Simulation summary

According to DFT-r2SCAN, NbP4 (space group P4/mmm) has an electronic DOS in a window of about ±0.4 eV centered on the Fermi energy of 0.369 states/eV per atom and a highest Γ-point phonon frequency of the simulation cell of 466.9 1/cm.

At the LAK level, WSiC₂ (space group P3m1) shows an electronic DOS in a window of about ±0.4 eV centered on the Fermi energy of 0.336 states/eV per atom.

According to DFT (LDA), MgRu6As2P2 (space group Amm2) has an electronic DOS in a window of about ±0.4 eV centered on the Fermi energy of 0.634 states/eV per atom.

According to DFT-PBEsol, ordered Ta₀.₅Nb₀.₅Al₃ (space group C2/m) (+2.4% uniaxial strain along [001]) has an electronic DOS in a window of about ±0.4 eV centered on the Fermi energy of 0.177 states/eV per atom, an energy difference ΔE with respect to the unstrained lattice of 6.866 meV atom⁻¹ and a uniaxial stress σ (positive in tension) of 5.820 GPa.

At the DFT-PBE level, NbMnP (space group Pnma) (-1% uniaxial strain along [010]) shows an electronic DOS in a window of about ±0.4 eV centered on the Fermi energy of 0.797 states/eV per atom, a spin polarization near E_F of -41.13 %, a highest spin moment of any atom of 1.207 μ_B, an energy difference ΔE with respect to the unstrained lattice of 0.545 meV atom⁻¹ and a uniaxial stress σ (positive in tension) of -0.864 GPa. Measurements on unstrained NbMnP (orthorhombic Pnma) find an ordered moment of 1.2 μB (for Mn, earlier magnetic structure determination).

At the DFT-PBEsol level, AgAl₂NbCo₈ (space group P3m1) shows an electronic DOS in a window of about ±0.4 eV centered on the Fermi energy of 1.221 states/eV per atom, a spin polarization near E_F of -33.45 % and a highest spin moment of any atom of 1.304 μ_B.

According to vdW-DF-cx, Mn₃AgN (space group P4̄m2) has an electronic DOS in a window of about ±0.4 eV centered on the Fermi energy of 0.833 states/eV per atom and a highest spin moment of any atom of 2.934 μ_B. Experiment gives Mn3AgN (Pm-3m) an ordered moment of 3.1 μB (for Mn).

At the DFT-PBEsol level, Nd₂NiO₄ (space group Fmmm) (at 10 GPa) shows an electronic DOS in a window of about ±0.4 eV centered on the Fermi energy of 1.442 states/eV per atom and a highest spin moment of any atom of 2.892 μ_B. In experiments on Nd2NiO4 (P42/ncm), the ordered moment is 3.2 μB (for Nd, at 1.5 K, by neutron diffraction, on a polycrystal).

At the DFT-r2SCAN level, Zr2TaCo3 (space group Cm) (remark: doubtful) shows an electronic DOS in a window of about ±0.4 eV centered on the Fermi energy of 0.802 states/eV per atom, a spin polarization near E_F of -12.39 % and a highest spin moment of any atom of 1.587 μ_B.

According to DFT (LDA), ordered TaMoSe₀.₅Te₃.₅ (space group P3m1) has an electronic DOS in a window of about ±0.4 eV centered on the Fermi energy of 0.448 states/eV per atom.

According to PW91, Nb2CN (space group I4/mmm) has an electronic DOS in a window of about ±0.4 eV centered on the Fermi energy of 0.458 states/eV per atom.

According to DFT-PBEsol, LaIn6 (space group P4/nbm) (+3% uniaxial strain along [100], other dimensions held) has an electronic DOS in a window of about ±0.4 eV centered on the Fermi energy of 0.299 states/eV per atom and a uniaxial stress σ (positive in tension) of 2.391 GPa.